crystal, space group, case, method, remark, result, experiment
CdHg2Zn3Te6, Pmm2, -, HSE06 hybrid DFT, -, computed band gap 1.14 eV, -
Y2MnAsO8, I-4m2, "neutral point defect V(O) (next to 1 Mn), 36-atom simulation cell", RS-DDH, -, computed widest gap near the Fermi level 2.960 eV; computed gap between filled and empty levels 2.960 eV; net spin moment of the cell 8 μB; largest spin moment on one atom 3.131 μB, -
TiV2C2 (010), Immm, 4.0 Å thick layer, HISS, -, density of states within about 0.2 eV of the Fermi level 0.280 states/eV per atom, -
Zr2Ta2MoC5, C2/m, "neutral Mo-on-Ta antisite, 30-atom cell, from the pure elements", HSE06 hybrid DFT, doubtful: it includes the strain energy of another functional's geometry, formation energy 1.74 eV, -
RbK5P2 (11-20), P3m1, 14.1 Å thick layer, HSE06 hybrid DFT, -, computed band gap 0.40 eV, -
LiMg3W2Pd18, I4mm, -, r2SCAN meta-GGA, -, computed band gap 0.00 eV, -
SnGe2Si5, P1, -, GFN1-xTB (tight binding), -, computed gap between filled and empty levels 0.000 eV, -
Mg2La3Au3Sn (010), Amm2, 13.1 Å thick layer, GGA-PBEsol, -, work function 3.06 eV, -
Sr2CuO2Br, R-3m, "(11-20) surface, 6.0 Å film", GGA-PBEsol, -, ionization energy 3.10 eV, -
SrPtAu11, P-1, "neutral point defect H(i), 26-atom simulation cell", vdW-DF-cx, -, density of states within about 0.4 eV of the Fermi level 0.259 states/eV per atom, -
RhGeTe, Pbca, "point defect Bi(Te), 1 in every 8 substituted", AM05+SOC, doubtful: it includes the strain energy of another functional's geometry, substitution energy 0.99 eV, -
LaCuO3, Pbcm, -, r2SCAN meta-GGA, -, volume 13.9 Å³/atom, LaCuO3 (P4/mmm): volume = 11.59 Å³/atom (diffraction)
SrRuOsO6 (11-20), P312, 5.3 Å thick layer, GGA-PBEsol, -, electron affinity 3.71 eV, -
beta-Y2Si2O7, C2/m, "La substituting for Y, 1 in 6", HSE06 hybrid DFT, -, computed widest gap near the Fermi level 6.578 eV; computed gap between filled and empty levels 6.578 eV, -
La3Ru2Zn9, C2/m, "point defect Ca(La) (17-fold site), 1 in every 6 substituted", r2SCAN+D3(BJ), -, substitution energy 0.56 eV, -
In2Al3Sb5, I-4m2, -, PET-MAD-S 1.6 (machine-learned potential), -, formation energy -0.24 eV/atom, -
CaRh2GaGe (100), P4/nmm, 8.3 Å thick layer, DFT-LDA, -, density of states within about 0.2 eV of the Fermi level 0.467 states/eV per atom, -
PdSe2, P2_1/c, -, PBEsol+SOC, -, computed widest gap near the Fermi level 0.239 eV; computed gap between filled and empty levels 0.239 eV, "PdSe2 (distorted pyrite-type orthorhombic, Pbca): band gap = 0.4 eV"
HfTi7C2N2, Pmm2, "point defect P(C) (site 2 of 2), 1 in every 8 substituted", DFT-LDA, doubtful: it includes the strain energy of another functional's geometry, substitution energy 0.53 eV, -
PtSeTe, P21/m, "(010) surface, 9.8 Å film", GGA-PBEsol, -, surface energy 0.95 J/m2, -
MgLaIrSi2 (100), I-4m2, 6.2 Å thick layer, vdW-DF2, -, work function 3.44 eV, -
Nb2Cr3C2, C2/m, -, PET-OMat-S (machine-learned potential), -, bulk modulus 271 GPa, -
La2AgSi2, C2/m, -, r2SCAN meta-GGA, -, mean distance from Ag to its 3 nearest neighbours 2.595 Å, -
MgHfAs2, -, "film, in (11-20) orientation,, around 8 Å in thickness, indices relative to the ordered structure's axes", TASK, -, computed band gap 0.51 eV, -